PBEsol predicts that ordered Hf1.5Zr0.5N (#38) (at 5 GPa) has a V/N of 14.9 Å^3/atom. PBE+U gives BiMn2AsO6 (#36) a total magnetic moment per atom of 0.00 μB/atom. GW (G₀W₀@PBEsol) gives wurtzite beryllium telluride (#186) (biaxially strained by -0.75% in the (0001) plane) a calculated E_g of 3.01 eV. Experiment gives unstrained BeTe (zincblende, F-43m) a band gap of 2.7 eV. rSCAN predicts that CuGaRbAs2 (#115) (remark: doubtful) has a N(E) within ~0.2 eV of E_F of 0.195 states/eV per atom. PBEsol gives ε-Cu3Sn (Pmmn) an E_form of -0.03 eV per atom. In experiments on it, the formation enthalpy is -32.8 kJ/mol (orthorhombic Cu3Ti type). PBE0@PBE predicts that MgPbS2 (#160) (at 3 GPa) has a calculated lowest direct bandgap of 2.981 eV. PET-OMat-S (machine-learned potential) gives Bi2FeMnCa (#119) (remark: without LO-TO splitting) a highest-frequency Γ mode without LO–TO splitting of 198 cm^-1. PET-MAD-S 1.6 (machine-learned potential) gives Ti2CO2 (#119) (ε_[100] = +1%, uniaxial) an E_strain of 0.695 meV atom⁻¹ and a uniaxial tensile stress (negative in compression) of 1.760 GPa. PET-MAD-S 1.6 (machine-learned potential) gives BiTe (bismuth monotelluride) (#166) (+2.25% (0001) biaxial strain, out-of-plane dimension fixed) (remark: doubtful: it relaxed to a cell whose proportions differ from the given one's by over 8%) an E_strain of 11.14 meV atom⁻¹ and a mean in-plane normal stress in the tension-positive convention of 2.250 GPa. AM05 gives CdKSb (#129) (+1.5% strain along [110], no Poisson relaxation) (remark: doubtful) a frequency of the lowest Γ-point optical mode (negative values denote imaginary frequencies) of 37.31 cm^-1. r2SCAN gives ordered Hf0.5Ti0.5O2 (#12) (+4.5% (001) biaxial strain, out-of-plane dimension fixed) an average electron effective mass of 2.96 m_e. PBE+D3(BJ) predicts that Mo2TiWTe8 (#6) (biaxially strained by +3% in the (010) plane) has a V/N of 25.2 Å^3/atom.